Simulation summary

r²SCAN+rVV10 gives K$_{4}$O$_{14}$V$_{5}$ [C2, monoclinic] a cell volume per atom of 15.6 Å3/atom. r2SCAN meta-GGA gives K2NiMnO4 [I-4] a cell volume per atom of 14.5 Å3/atom. r2SCAN meta-GGA predicts that BaCr$_{3}$S$_{3}$ [P6$_{3}$/m, hexagonal] has a cell volume per atom of 20.5 Å3/atom. r²SCAN+rVV10 gives CoS$_{2}$Sr [Cmcm, orthorhombic] a cell volume per atom of 21.4 Å3/atom. DFT (PBE) gives B$_{10}$Ta$_{2}$Tb$_{3}$ [P6/mmm, hexagonal] a cell volume per atom of 10.8 Å3/atom. r2SCAN meta-GGA predicts that marcasite FeTe2 [Pnnm] (no spin) has a cell volume per atom of 21.2 Å3/atom. Experimentally, FeTe2 (Pnnm) has a volume of 21.44 Å³/atom (diffraction). HSE06 hybrid DFT predicts that BaSeO3 [Fm-3m] has a cell volume per atom of 26.3 Å3/atom. r2SCAN meta-GGA predicts that NbCoC [Pnma] has a cell volume per atom of 10.2 Å3/atom. r²SCAN+rVV10 predicts that C3H4OSe [P-1] has a cell volume per atom of 11.9 Å3/atom. r²SCAN+rVV10 predicts that RhTe$_{6}$ [R$\bar{3}$, rhombohedral] has a cell volume per atom of 27.6 Å3/atom. r2SCAN meta-GGA predicts that silver chromium disulfide (AgCrS$_{2}$) [Fd$\bar{3}$m, cubic] has a cell volume per atom of 17.3 Å3/atom. In experiments on AgCrS2 (R3m), the volume is 18.11 Å³/atom (diffraction). r²SCAN+U gives B$_{2}$CoO$_{6}$Sn [R$\bar{3}$, rhombohedral] a cell volume per atom of 9.7 Å3/atom. r²SCAN+rVV10 predicts that Bi2AlI5 [#11] has a cell volume per atom of 41.7 Å3/atom. r²SCAN+rVV10 predicts that F$_{7}$GeLiMn [P3, trigonal] has a cell volume per atom of 11.1 Å3/atom. r²SCAN+rVV10 gives TlInSb2O8 [C2] a cell volume per atom of 12.5 Å3/atom. r2SCAN meta-GGA predicts that In$_{4}$Sr [Pnnm, orthorhombic] has a cell volume per atom of 33.7 Å3/atom.